Computed values

GaCrTeO<sub>6</sub> [P4<sub>2</sub>nm, #102] / r2SCAN+rVV10 / bulk elastic modulus 225 GPa
UNiGa<sub>5</sub> [P4/mmm, #123], (113) slab / r²SCAN / work function 3.94 eV
ordered ZnSn<sub>0.5</sub>Ge<sub>0.5</sub>P<sub>2</sub> [I-4, #82], phosphorus self-interstitial (P<sub>i</sub>) / the study of a defect in DD-RSH-CAM (with r2SCAN's lattice and size correction) / depth of the defect donor level below the conduction band edge (DD-RSH-CAM functional) 0.83 eV / acceptor charge transition level (CTL) of the defect above E<sub>V</sub> in DD-RSH-CAM 1.21 eV / depth of the deepest CTL from the closest band edge (DD-RSH-CAM functional) 0.83 eV
D019 Ti<sub>3</sub>Al / r²SCAN / volumetric mass density 4.28 g/cm³ / energy above the lowest-energy combination of other phases -41 meV atom⁻¹ / cohesive energy 4.71 eV per atom / Fermi-level density of states 0.53 per eV per atom [measured: density = 4.2 g/cm³]
Mg<sub>8</sub>ZnN<sub>6</sub> [P-1, #2] / r²SCAN / bulk elastic modulus 111 GPa
alpha-SrAl<sub>2</sub>O<sub>4</sub>, potassium interstitial defect (K<sub>i</sub>) / a hydrogen-like model (on r2SCAN's band mass) (remark: a hydrogen-like estimate) / donor transition level below the conduction band minimum 0.08 eV / depth of the defect's deepest level from the nearer band edge 0.08 eV
SrCa<sub>26</sub>O<sub>27</sub> [Fm-3m, #225] / r2SCAN0 / average volume per atom 13.8 Å3/atom
Ag<sub>2</sub>SiTe<sub>2</sub>Se [Cmc2<sub>1</sub>, #36] / r2SCAN+rVV10 / bulk elastic modulus 49 GPa
Cu<sub>2</sub>GeTeSe<sub>2</sub> [Imm2, #44] / r2SCAN+rVV10 / elongation of the Wulff shape 1.04 / equilibrium morphology flatness 1.033 / area fraction of the dominant facet family in the Wulff shape 26 % / weighted surface energy of the Wulff shape 0.52 J/m2 / energy of formation for a particle 5 nanometres in size -0.128 eV per atom / particle sphericity from the Wulff construction 0.95
Sr<sub>3</sub>V<sub>5</sub>O<sub>12</sub> [Ia-3d, #230] / r2SCAN+U / calculated band gap E<sub>g</sub> 0.42 eV
ordered Cd<sub>0.25</sub>Zn<sub>0.75</sub>S [P-43m, #215] / r²SCAN / volumetric mass density 4.33 g/cm³ / energy above the lowest-energy combination of other phases 18 meV atom⁻¹ / cohesive energy 3.08 eV per atom
Th<sub>2</sub>SiCl<sub>2</sub> [P-3m1, #164] / r2SCAN+D4 / elongation of the Wulff shape 1 / equilibrium morphology flatness 8.42 / area fraction of the dominant facet family in the Wulff shape 79 % / weighted surface energy of the Wulff shape 0.24 J/m2 / particle sphericity from the Wulff construction 0.48
ZrSnO<sub>4</sub> [Cmmm, #65] / r2SCAN0 / calculated band gap E<sub>g</sub> 5.24 eV
Ag<sub>8</sub>Ga<sub>7</sub>BO<sub>16</sub> [C2/m, #12] / r2SCANh / calculated band-gap energy (incl. SOC) 1.80 eV / volumetric mass density 7.34 g/cm³ / energy above the lowest-energy combination of other phases 132 meV atom⁻¹
Ba<sub>3</sub>Hf<sub>2</sub>O<sub>7</sub> [I4/mmm, #139], neutral hafnium monovacancy (VHf) / r²SCAN / net magnetic moment of the vacancy supercell relative to the pristine supercell 0.00 μB
ordered ZnSe<sub>0.75</sub>S<sub>0.25</sub> [P-43m, #215] / G0W0 with the Wannier-Mott model (from r2SCAN) (remark: with the binding by the Wannier-Mott model) / calculated optical bandgap at the G0W0/BSE level 2.90 eV / lowest direct exciton energy (G0W0+BSE) 2.90 eV
YAlC [Cmcm, #63] / vdW-DF3-opt2 / average volume per atom 17.6 Å3/atom
Mn<sub>16</sub>PdCr<sub>7</sub>O<sub>32</sub> [P-1, #2] / HSE06 / volumetric mass density 5.07 g/cm³
PbBiSe<sub>2</sub>F [P4/nmm, #129], (001) slab / r2SCAN+rVV10 / surface energy 0.29 J/m2
TaPt<sub>6</sub>Zn [P4/mmm, #123] / PBEsol / G 109 GPa / Young's modulus 288 GPa
Sc<sub>2</sub>Ti<sub>2</sub>O<sub>7</sub> [C2/m, #12] / HSEsol / calculated minimum vertical gap between the valence and conduction bands 5.65 eV / volumetric mass density 3.52 g/cm³ / energy above the lowest-energy combination of other phases 17 meV atom⁻¹
Cu<sub>8</sub>ZrSi<sub>3</sub>S<sub>12</sub> [P1, #1] / B3LYP / average volume per atom 19.5 Å3/atom
NdMn12 [I-4m2] / r²SCAN / average volume per atom 16.5 Å3/atom [measured: NdMn12 (I4/mmm): volume = 13.87 Å³/atom (diffraction)]
Li4Ni3Ti3Sb2O16 [Cm] / r2SCAN+U / formation energy from the elements -2.26 eV per atom
Cu24Ti3Mo4TcSe32 [I-42m] / r²SCAN / volumetric mass density 5.50 g/cm³ / energy above the lowest-energy combination of other phases 10 meV atom⁻¹ / cohesive energy 3.88 eV per atom / Fermi-level density of states 0.26 per eV per atom
La3AgGeS7 [P63], (10-10) surface / RPBE / ΔE_H (RPBE) 0.43 eV
Tb3Pt2Si3 [Cmcm], (041) surface / r²SCAN (remark: perhaps lowered by a distortion) / surface energy 1.27 J/m2
ReGe2 [C2/m], (40-1) surface / r²SCAN / surface energy 1.62 J/m2
CeAuSb<sub>2</sub> [P4/nmm, #129] / r2SCAN+rVV10 / elongation of the Wulff shape 1.07 / equilibrium morphology flatness 1 / weighted surface energy of the Wulff shape 0.94 J/m2 / energy of formation for a particle 5 nanometres in size -0.607 eV per atom / particle sphericity from the Wulff construction 0.95 / area fraction of {001} facets in the Wulff shape 0.5 %
Pd<sub>3</sub>Te<sub>8</sub> [R-3, #148] / r²SCAN (remark: with most of the surface rearranged) / elongation of the Wulff shape 1.14 / equilibrium morphology flatness 1 / area fraction of the dominant facet family in the Wulff shape 41 % / weighted surface energy of the Wulff shape 0.30 J/m2 / energy of formation for a particle 5 nanometres in size -0.170 eV per atom / particle sphericity from the Wulff construction 0.94
CrTiO<sub>4</sub> [Cmmm, #65] / r2SCAN+U / magnetization M 0.33 μB/atom
Ga<sub>4</sub>SnO<sub>8</sub> [C2/m, #12], silicon interstitial defect (Si<sub>i</sub>) / r2SCAN, against HSE06's band edges / donor transition level below the conduction band minimum 0.30 eV / depth of the defect's deepest level from the nearer band edge 1.67 eV